r²SCAN gives monoclinic PtSi3C3Sn in Pm a lowest Γ-point phonon frequency excluding acoustic modes (imaginary reported as negative) of 87.81 cm-1.

r²SCAN gives MAX-phase GaMo2C (-2% [1-100] uniaxial strain) a lowest Γ-point phonon frequency excluding acoustic modes (imaginary reported as negative) of 79.43 cm-1.

r²SCAN gives tetragonal YSbV2O8 in I-4m2 a lowest Γ-point phonon frequency excluding acoustic modes (imaginary reported as negative) of -108.7 cm-1, a one-third of the trace of the high-frequency dielectric tensor of 5.268, a n_avg (long-wavelength limit, mean over directions) of 2.295 and a birefringence (ne − no) of 0.323.

GGA-PBEsol predicts that tetragonal Al2GaMn in I4/mmm has a lowest Γ-point phonon frequency excluding acoustic modes (imaginary reported as negative) of 174.9 cm-1.

MACE-MPA-0 (machine-learned potential) predicts that Ga3NAs2 in P3m1 (+1.2% biaxial strain in the (10-10) plane) has a lowest Γ-point phonon frequency excluding acoustic modes (imaginary reported as negative) of 56.01 cm-1.

GGA-PBEsol gives orthorhombic Al2AsSbO8 in Cmmm a lowest Γ-point phonon frequency excluding acoustic modes (imaginary reported as negative) of 155.9 cm-1, a one-third of the trace of the high-frequency dielectric tensor of 4.088 and a n_avg (long-wavelength limit, mean over directions) of 2.022.

r²SCAN gives cubic mercury telluride (HgTe) in F-43m (-1.5% [110] uniaxial strain) a lowest Γ-point phonon frequency excluding acoustic modes (imaginary reported as negative) of 101.2 cm-1.

rVV10 gives SnPtS2Te2 in P3m1 (+2% biaxial strain in the (0001) plane) a lowest Γ-point phonon frequency excluding acoustic modes (imaginary reported as negative) of 26.10 cm-1.

HSE06+D3 predicts that 3R-molybdenum diselenide (+1% [1-100] uniaxial strain) has a lowest Γ-point phonon frequency excluding acoustic modes (imaginary reported as negative) of 177.0 cm-1.

vdW-DF3-opt2 predicts that cubic Rh3Sc in Pm-3m has a lowest Γ-point phonon frequency excluding acoustic modes (imaginary reported as negative) of 153.2 cm-1.

vdW-DF-cx gives trigonal ZrSb2O6F2 in P-3m1 a lowest Γ-point phonon frequency excluding acoustic modes (imaginary reported as negative) of -43.66 cm-1.

HSE gives Pd5Hf in Cmmm a lowest Γ-point phonon frequency excluding acoustic modes (imaginary reported as negative) of 105.0 cm-1.

GGA-PBEsol predicts that Rb3YBr6 in R-3 has a lowest Γ-point phonon frequency excluding acoustic modes (imaginary reported as negative) of 35.92 cm-1, a one-third of the trace of the high-frequency dielectric tensor of 2.772, a n_avg (long-wavelength limit, mean over directions) of 1.665 and a birefringence (ne − no) of 0.019.

MACE-MPA-0 (machine-learned potential) predicts that orthorhombic ordered In0.75Al0.25As0.25P0.75 in Pmm2 has a lowest Γ-point phonon frequency excluding acoustic modes (imaginary reported as negative) of 63.99 cm-1.

r²SCAN+rVV10 predicts that monoclinic ordered Ba0.5Sr0.5Ge2P2 in P2/m has a lowest Γ-point phonon frequency excluding acoustic modes (imaginary reported as negative) of 73.76 cm-1.

r²SCAN predicts that InHOSe in P21/m has a lowest Γ-point phonon frequency excluding acoustic modes (imaginary reported as negative) of 61.93 cm-1, a one-third of the trace of the high-frequency dielectric tensor of 5.022 and a n_avg (long-wavelength limit, mean over directions) of 2.241.

SevenNet-l3i5 (machine-learned potential) predicts that NbCoNiAl in F-43m has a lowest Γ-point phonon frequency excluding acoustic modes (imaginary reported as negative) of -45.43 cm-1.

rVV10 predicts that trigonal Zr3Se2Te4 in P-3m1 has a lowest Γ-point phonon frequency excluding acoustic modes (imaginary reported as negative) of 21.18 cm-1.

MACE-MPA-0 (machine-learned potential) gives orthorhombic Ag4CaP2 in Cmmm (5 GPa) a lowest Γ-point phonon frequency excluding acoustic modes (imaginary reported as negative) of 75.42 cm-1.

GGA-PBEsol predicts that rhombohedral La2Ca3 in R-3m (2 GPa) has a lowest Γ-point phonon frequency excluding acoustic modes (imaginary reported as negative) of 32.90 cm-1.

PET-OMAD-S (machine-learned potential) gives KCdP in P-6m2 a lowest Γ-point phonon frequency excluding acoustic modes (imaginary reported as negative) of 88.30 cm-1.

GGA-PBEsol predicts that Cu2ThSb2 in P-3m1 has a lowest Γ-point phonon frequency excluding acoustic modes (imaginary reported as negative) of 33.79 cm-1.

PET-MAD-S 1.6 (machine-learned potential) predicts that Ag2InGaF6 in C2/m (on the lattice of Ag2AuGaF6) has a lowest Γ-point phonon frequency excluding acoustic modes (imaginary reported as negative) of -34.27 cm-1.

optB88-vdW predicts that rhombohedral GaGeSb2 in R-3m has a lowest Γ-point phonon frequency excluding acoustic modes (imaginary reported as negative) of 79.05 cm-1.

r²SCAN predicts that anatase titanium dioxide in I4_1/amd (+1.5% [110] uniaxial strain) has a lowest Γ-point phonon frequency excluding acoustic modes (imaginary reported as negative) of 143.2 cm-1, an average κL at 300 K of 11.17 W/m-K, a lattice thermal conductivity perpendicular to the c axis at 300 K of 13.31 W/m-K, a phonon thermal conductivity along the c-axis at 300 K of 6.876 W/m-K and an orientation-averaged phonon thermal conductivity at 300 K for isotopically pure material of 11.21 W/m-K. As measured, TiO2 (I41/amd) has a thermal conductivity of 13.9 W/(m K) (film, 345 nm, in the basal plane, 295 K, beam-offset time-domain thermoreflectance) and a thermal conductivity of 4.3 W/(m K) (film, 345 nm, along c, 295 K, time-domain thermoreflectance). As measured, TiO2 (anatase, I41/amd) has a thermal conductivity of 5.7 W/(m K) (300 nm polycrystalline sputtered film, through-thickness, electrical conductivity below 3 S/m, pulsed light heating thermoreflectance).

HSE predicts that tetragonal Mg4KSb3 in P4/mmm has a lowest Γ-point phonon frequency excluding acoustic modes (imaginary reported as negative) of 40.06 cm-1.

HSE predicts that rhombohedral Pt3Ba in R-3m (-4.5% [11-20] uniaxial strain) has a lowest Γ-point phonon frequency excluding acoustic modes (imaginary reported as negative) of 28.21 cm-1.

GGA-PBEsol gives cubic CoRh3 in Pm-3m a lowest Γ-point phonon frequency excluding acoustic modes (imaginary reported as negative) of 152.4 cm-1.

SOGGA predicts that rhombohedral potassium lanthanum sulfide (KLaS2) in R-3m (+3% [1-100] uniaxial strain) has a lowest Γ-point phonon frequency excluding acoustic modes (imaginary reported as negative) of 93.10 cm-1.

GGA-PBEsol gives tetragonal ZnAuMg2Ba in I4mm a lowest Γ-point phonon frequency excluding acoustic modes (imaginary reported as negative) of 71.28 cm-1, a phonon contribution to the basal-plane electrical resistivity at 300 K of 21.16 μΩ-cm, a 300 K lattice-scattering resistivity along c of 23.98 μΩ-cm, an EPC constant λ of 0.457 and an electron mean free path λ (300 K) of 6.496 nm.

GGA-PBEsol predicts that cubic ordered BaHf0.5Zr0.5O3 in Fm-3m (under biaxial strain of -3% in the (001) plane) has a lowest Γ-point phonon frequency excluding acoustic modes (imaginary reported as negative) of -133.4 cm-1.

GGA-PBEsol gives LaGaSe2 in P21 a lowest Γ-point phonon frequency excluding acoustic modes (imaginary reported as negative) of 20.82 cm-1.